Simulation summary

At1 Br3 Tl4 (Cmmm)
functional: RS-DDH
calculated max. energy gap near E$_F$: 2.904 eV
calculated gap between the highest occupied and lowest unoccupied levels: 2.904 eV

F1 Fe1 O4 S1 (C2/c), manganese substituting for iron, sublattice concentration 1/4
functional: DFT-HSE06
remark: not the ground state
calculated max. energy gap near E$_F$: 3.039 eV
calculated gap between the highest occupied and lowest unoccupied levels: 3.039 eV
M$_{tot}$ per cell: 19 μB
maximum local spin moment: 4.257 μB

Br5 Cl1 Hf1 Rb2 (I4mm)
functional: DFT-HSE06
calculated max. energy gap near E$_F$: 4.429 eV
calculated gap between the highest occupied and lowest unoccupied levels: 4.429 eV

Fe$_2$P$_2$O$_7$ (ferrous pyrophosphate) (C2/m)
functional: DFT-HSE06
remark: doubtful
calculated max. energy gap near E$_F$: 3.720 eV

Ge1 S5 Sr4 (I4)
functional: SOGGA11
remark: doubtful: the cell's symmetry or starting geometry may have kept it from a lower structure
calculated max. energy gap near E$_F$: 2.381 eV
calculated gap between the highest occupied and lowest unoccupied levels: 2.381 eV

Al3 As2 B3 P4 (Cm), neutral arsenic vacancy (4-fold site), 48 atoms per supercell
functional: DFT-HSE06
calculated max. energy gap near E$_F$: 0.947 eV
calculated gap between the highest occupied and lowest unoccupied levels: 0.947 eV
M$_{tot}$ per cell: 1 μB
maximum local spin moment: 0.300 μB

zinc-blende magnesium selenide (F$\bar{4}$3m), rhodium substituting for magnesium, with 12.5% rhodium
functional: r²SCAN+SOC
remark: doubtful
calculated max. energy gap near E$_F$: 0.821 eV
measured: undoped MgSe (zincblende, F-43m): band gap = 4.0 eV

Ag1 In1 Se4 Si1 (I$\bar{4}$), zinc substituting for indium, sublattice concentration 1/5
functional: DFT-HSE06
calculated max. energy gap near E$_F$: 2.293 eV
calculated gap between the highest occupied and lowest unoccupied levels: 0.000 eV

Al3As2Sb (Pm)
functional: PBEsol+D3(BJ)
calculated max. energy gap near E$_F$: 0.894 eV
calculated gap between the highest occupied and lowest unoccupied levels: 0.894 eV

cubic aluminum phosphide, iridium substituting for aluminum, sublattice concentration 1/27
functional: DD-r²SCANH
remark: doubtful
calculated max. energy gap near E$_F$: 0.465 eV
calculated gap between the highest occupied and lowest unoccupied levels: 0.465 eV
M$_{tot}$ per cell: 2 μB
maximum local spin moment: 0.715 μB
measured: undoped AlP (sphalerite, F-43m): band gap = 2.5 eV (298 K)

Au3 Bi2 K1 Rb2 (R$\bar{3}$m)
functional: DD-PBE0
calculated max. energy gap near E$_F$: 1.472 eV
calculated gap between the highest occupied and lowest unoccupied levels: 1.472 eV

LiSnBr3, sheet
functional: HSE03
calculated max. energy gap near E$_F$: 3.414 eV
calculated gap between the highest occupied and lowest unoccupied levels: 3.414 eV

GaAl2As3 (P3m1), Ge substituting for As (next to 1 Al and 3 Ga), 1 in 12
functional: DFT-HSE06
calculated max. energy gap near E$_F$: 1.489 eV
calculated gap between the highest occupied and lowest unoccupied levels: 0.000 eV

Cu2 Rb2 S4 Ti1 (P4$_2$/mcm), cadmium substituting for copper, sublattice concentration 1/8
functional: DFT-PBEsol
remark: doubtful: the moment doesn't fit the electron count, so bands are partly filled on this k-mesh
calculated max. energy gap near E$_F$: 1.523 eV
calculated gap between the highest occupied and lowest unoccupied levels: 0.000 eV
measured: undoped Cu2 Rb2 S4 Ti1 (P42/mcm): band gap = 2.19 eV (optical absorption)

Y4Al2O9 (P21/c), neutral Al vacancy (site 2 of 2), 60-atom cell
functional: HSE06+SOC
calculated max. energy gap near E$_F$: 2.823 eV
calculated gap between the highest occupied and lowest unoccupied levels: 2.391 eV
M$_{tot}$ per cell: 3 μB
maximum local spin moment: 0.709 μB
maximum on-site orbital magnetic moment (absolute value): 0.004 μB

ordered Mg$_{0.4}$Hg$_{0.4}$Zn$_{0.2}$S (Cm), arsenic substituting for sulfur (next to 2 Hg, 1 Mg and 1 Zn), sublattice concentration 1/15
functional: DFT-HSE06
calculated max. energy gap near E$_F$: 1.623 eV
calculated gap between the highest occupied and lowest unoccupied levels: 0.000 eV